First-principles data

Compound	Symmetry	Case	experiment	Method	Remark	Result
ordered WS$_{1.5}$Se$_{0.5}$	-	sheet, +3% uniaxial strain along a shortest lattice vector	-	DFT-LDA	doubtful	ionization potential 5.63 eV
monoclinic NiPtGeSi	No. 6	-	-	DFT (PBE)	-	volume 14.6 Å³ per atom
cubic AgScO$_{3}$	No. 221	-	-	DFT (PBEsol)	-	density 5.451 g/cm³; mean distance to the nearest neighbour 2.133 Å; lattice constant a 3.940 Å; mean distance from the Sc site to its 12 nearest neighbours 2.786 Å
tetragonal Sr$_{6}$CN$_{2}$Se	No. 123	-	-	SevenNet-0 (machine-learned potential)	-	energy of formation -0.35 eV per atom
trigonal TaZr	No. 164	-	-	EAM (force field)	doubtful: it relaxed to a cell whose proportions differ from the given one's by over 8%	bulk modulus 111 GPa
CdCaCl$_{4}$	-	sheet, +3% uniaxial strain in its plane, at right angles to a shortest lattice vector	-	PET-OMat-S (machine-learned potential)	-	energy relative to the unstrained cell 2.735 meV/atom; uniaxial stress, positive in tension 0.629 N/m
tetragonal V$_{2}$YLaO$_{8}$	No. 119	-	-	DFT (PBEsol)	-	volume 14.0 Å³ per atom
monoclinic AlGaO$_{3}$	No. 8	+3% uniaxial strain along [001]	-	MACE-MPA-0 (machine-learned potential)	-	volume 10.4 Å³ per atom
tetragonal NbTiCa$_{2}$O$_{6}$	No. 123	on the lattice of Sr2TiNbO6	-	LAK	-	density of states within about 0.2 eV of the Fermi level 0.225 states/eV per atom
fluorite-type Al$_{2}$Pt	-	-	-	DFT (PBEsol)	without LO-TO splitting	top optical phonon 299 cm⁻¹
YSc4GaN6	Cmmm	+1.6% biaxial strain in the (010) plane	-	r2SCAN meta-GGA	-	energy relative to the unstrained cell 6.934 meV/atom; mean in-plane stress, positive in tension 5.687 GPa
monoclinic CoCl$_{2}$	No. 12	-	CoCl2 (rhombohedral, R-3m): ordered moment 3.1 μB (for Co, neutron diffraction)	rev-vdW-DF2	not the ground state	largest spin moment on one atom 2.367 μB
hexagonal MoTaS$_{4}$	No. 187	-	-	rev-vdW-DF2	-	energy of formation -1.10 eV per atom
orthorhombic NbScGe$_{2}$	No. 31	+1.5% biaxial strain in the (100) plane, other dimensions held	-	MACE-MPA-0 (machine-learned potential)	-	energy relative to the unstrained cell 6.613 meV/atom; mean in-plane stress, positive in tension 3.765 GPa
rhombohedral Cd$_{5}$S$_{2}$SeTe$_{2}$	No. 160	-1% biaxial strain in the (0001) plane	-	Stillinger-Weber (force field)	-	volume 28.4 Å³ per atom
MoSe$_{2}$	-	sheet, +2.4% uniaxial strain in its plane, at right angles to a shortest lattice vector, other dimensions held	-	DFT (PBEsol)	-	energy relative to the unstrained cell 5.867 meV/atom; uniaxial stress, positive in tension 2.633 N/m
TiMoTe4	P21/m	-	-	PBE+D3(BJ)	-	shortest distance from Te to its first shell of neighbours 2.687 Å; longest distance from Te to its first shell of neighbours 2.815 Å
Mg3Zn2O5	R-3m	-	-	DFT (PBE)	-	lattice constant a 3.030 Å; lattice constant c 37.10 Å; density 4.791 g/cm³; mean distance to the nearest neighbour 2.134 Å; shortest distance from O to its first shell of neighbours 2.116 Å; longest distance from O to its first shell of neighbours 2.168 Å
rhombohedral AlGaSc$_{2}$O$_{6}$	No. 146	-	-	DFT (PBEsol)	doubtful: it includes the strain energy of another functional's geometry	energy of formation -3.05 eV per atom
hexagonal ReNbS$_{2}$Se$_{2}$	No. 187	-1.5% biaxial strain in the (0001) plane	-	optB88-vdW	-	density of states within about 0.2 eV of the Fermi level 0.799 states/eV per atom; energy relative to the unstrained cell 6.630 meV/atom; mean in-plane stress, positive in tension -3.358 GPa
In4AlP5	Imm2	-0.8% biaxial strain in the (100) plane	Al0.2In0.8P (P63mc): band gap 1.8 eV (nanostructure, 300 K, broad cathodoluminescence peak assigned to the shell)	rVV10	-	computed band gap 0.80 eV
HgCdTe2	P63mc	on the lattice of HgZnTe2	-	DFT (PBE)	-	computed band gap 0.00 eV
rhombohedral NiCr$_{3}$O$_{6}$	No. 146	on the lattice of Ti3NiO6	-	DFT (PBE)	doubtful	net moment 1.00 μB per atom
w-InN	-	-	InN (F-43m): highest zone-centre phonon 457 cm⁻¹ (film, Raman scattering)	PBE+D3(BJ)	without LO-TO splitting	top optical phonon 554 cm⁻¹